Calculated properties

r2SCAN+rVV10 run on Bi₃La₈SiTe₄ [R3̄m] finished: bulk modulus B = 57 GPa
DFT (r2SCAN) run on intermetallic SmPtSn [P6̄2m] finished: formation energy per atom = -1.17 eV atom⁻¹
DFT (r2SCAN) run on GeIr₂Si [Pmn2₁] finished: V/N = 14.9 A^3/atom
DFT (r2SCAN) run on CuGeLa₂N [P2₁/m] finished: CIELAB lightness L* = 65, a* (CIELAB colour) = 3, b* = -2, C*_ab = 4
r2SCAN+rVV10 run on Ba2ScAg3Sb4 [P-4m2] finished: PDOS(E_F) of barium 5d orbitals per eV per atom of Ba = 0.46, PDOS(E_F) of scandium 3d orbitals per eV per atom of Sc = 1.86, PDOS(E_F) of silver 4d orbitals per eV per atom of Ag = 0.037, PDOS(E_F) of antimony 5s orbitals per eV per atom of Sb = 0.026, PDOS(E_F) of antimony 5p orbitals per eV per atom of Sb = 0.21
DFT (r2SCAN) run on intermetallic MnNiAl₂ [P4/mmm] finished: net magnetic moment μ = 0.71 μB per atom; vs expt.: Ni0.5Mn0.5Al (alloy, Pm-3m): saturation moment per atom 0.385 μB (4 K, vibrating sample magnetometry)
DFT (r2SCAN) run on ScMg4In5 [P4/mmm] finished: formation energy per atom = -0.21 eV atom⁻¹
r2SCAN+rVV10 run on RbKCdBr4 [P21/m] finished: splitting of the top two valence bands = 0.00 eV
r2SCAN+rVV10 run on strontium indium tin chloride (SrIn₂SnCl₆) [R3] finished: in-plane (ab) hole effective mass = 1.9 m_e, hole effective mass along the c axis = 1.2 m_e
r2SCAN+SOC run on potassium scandium oxide (KScO₂) [R3̄m] finished: E_g (r2SCAN+SOC) = 4.17 eV
r2SCAN+rVV10 run on intermetallic TiBi₄ [P4/mcc] finished: formation energy per atom = -0.05 eV atom⁻¹
r2SCAN shifted to the HSE06 gap run on AgGaGeS₄ (AGGS) [I4̄] finished: lowest photon energy with direct absorption coefficient α_dir ≥ 1 μm⁻¹ = 3.29 eV, theoretical onset energy in excess of the band gap E_g = 0.21 eV, lowest photon energy with direct absorption coefficient α_dir ≥ 10 μm⁻¹ = 3.56 eV, coefficient of direct absorption for 589 nm light = 0.00 per μm, η_max of an ideal 0.5 μm thick solar cell (direct transitions only) = 2.2 %
r2SCAN+rVV10 shifted to the HSE06 gap run on CsPrS2 [R-3m] finished: refractive index extrapolated to infinite wavelength = 2.17, electronic dielectric constant = 4.72, index of refraction at 589 nm = 2.28, long-wavelength birefringence = 0.078, refractive-index anisotropy at 589 nm = 0.100, Abbe number V_d = 14
r2SCAN+U run on cesium mercury plutonium bromide (Cs₂HgPuBr₆) [Pmmn] finished: Bader partial charge averaged over Cs sites = 0.89 e, Bader partial charge averaged over Hg sites = 0.06 e, Bader partial charge averaged over Pu sites = 2.08 e, Bader partial charge averaged over Br sites = -0.65 e
r2SCAN shifted to the HSE06 gap run on strontium bismuth ruthenium oxide (Sr₂BiRuO₆) [P2₁/c] finished: 589 nm refractive index for polarization 59° off the c-axis = 2.47, refractive index at 589 nm in a direction 25° from the a axis = 2.60, real part of the refractive index for E ∥ b at 589 nm = 2.68
r2SCAN+rVV10 run on C₁₀H₁₃BrO₄S [P1̄] finished: hole effective mass along a direction 10° from [111] = 5.4 m_e, hole effective mass m_h* at 5° from [100] = 15 m_e, hole effective mass along a direction 9° from [011̄] = 40 m_e